DFT results

With HSE06@PBE, we obtain for rhombohedral ZnK4P2 (R-3m, #166) a calculated smallest direct gap of 1.759 eV.

With PET-MAD-S 1.6 (machine-learned potential), we obtain for BaSrHgAs2 (P3m1) (+4.5% uniaxial strain along [1-100]) a volume of 31.3 Å³ per atom.

Calculations on orthorhombic Ga4MgBa (Pmmm, #47) with PBE yield a lowest optical phonon at the zone centre (negative if imaginary) of 38.22 cm⁻¹.

Calculations on CsCl-type RuSc (under an applied pressure of 16 GPa) with PBEsol yield a volume of 14.6 Å³ per atom. Experimentally, RuSc (Pm-3m) at ambient pressure has a volume of 16.43 Å³/atom (diffraction).

Calculations on Ba3Pb3V4S16 (C2/m) with PBEsol yield a mean electron mass of 0.95 electron masses.

With RPBE, we obtain for monoclinic magnesium germanium nitride (MgGeN2) (P21/c, #14) (+2% biaxial strain parallel to (010)) an energy relative to the unstrained cell of 6.286 meV/atom and a mean in-plane stress, positive in tension of 3.947 GPa.

With WC, we obtain for tetragonal PbCsClBr2 (P4/mmm, #123) a hole mass (harmonic mean over directions) of 0.151 m_e, a shear modulus (Hill average) of 9.56 GPa, a Young's modulus (Hill average) of 25.28 GPa, an elastic constant C11 of 57.10 GPa and an elastic constant C12 of 6.28 GPa.

Calculations on tetragonal CsO2 (I4/mmm) (+1% biaxial strain in the (001) plane) with LDA yield a volume of 21.3 Å³ per atom. Experimentally, unstrained CsO2 (I4/mmm) has a volume of 24.55 Å³/atom (diffraction).

Calculations on cubic copper (Cu) (Fm-3m, #225) with LDA yield a density of states within about 0.2 eV of the Fermi level of 0.292 states/eV per atom, a mean Fermi velocity of 10.97 10⁵ m/s, a shear modulus (Hill average) of 70.46 GPa, a Young's modulus (Hill average) of 189.2 GPa, an elastic constant C11 of 248.0 GPa and an elastic constant C12 of 176.3 GPa. When it is measured, the shear modulus is 46.4 GPa (annealed), the Young's modulus is 120 GPa (fcc), the C11 is 170.2 GPa (single crystal) and the C12 is 121.4 GPa (fcc).

Calculations on RuNbCN (P-6m2) with LDA yield a calculated band gap of 0.00 eV.

Calculations on hexagonal PbPt6Si2 (P-6, #174) (lattice parameters set to Pt6GeSi2 values) with PBE yield a density of states within about 0.2 eV of the Fermi level of 0.177 states/eV per atom.

With PBE+D3(BJ), we obtain for TiSnTaS6 (P3m1) (+1% biaxial strain in the (0001) plane) a volume of 20.0 Å³ per atom.

Calculations on wurtzite SiGe (uniaxial strain ε = +2% along [1-100]) with PBE yield a mean transverse strain of -0.316 %.

With PBEsol, we obtain for monoclinic HfGe2Si3N8 (Cm, #8) (uniaxial strain ε = +0.8% along [001]) a mean electron mass of 0.37 electron masses.

With PET-MAD-S 1.6 (machine-learned potential), we obtain for rhombohedral PdCa4O6 (R-3c, #167) (-2.4% biaxial strain parallel to (0001)) an energy relative to the unstrained cell of 10.25 meV/atom and a mean in-plane stress, positive in tension of -5.630 GPa.

Calculations on monoclinic YLa3O6 (Pm, #6) with LAK yield a calculated band gap of 4.30 eV.